Calculated properties

Compound, Symmetry, System, Method, Remark, Result, lab value
Zr₅TaSb₂, "C2/c, no. 15", "neutral Sb on the Ta site, supercell size: 32 atoms", r2SCAN+SOC, -, average DOS within approximately ±0.4 eV of the Fermi level 0.779 states/eV per atom, -
ordered Cd₀.₇₅Hg₀.₂₅S, "P4̄m2, no. 115", -, r2SCAN meta-GGA, -, lattice parameter a 4.169 Å; c-axis lattice parameter 11.76 Å, -
delta-AuSn, "P6₃/mmc, no. 194", -, r2SCAN meta-GGA, -, mean atomic volume 23.0 Å³ per atom, volume = 22.35 Å³/atom (diffraction)
HfMoGe, Pnma, "(100) surface, 10.4 Å film", rev-vdW-DF2, doubtful: it includes the strain energy of another functional's geometry, surface formation energy 2.89 J/m2, -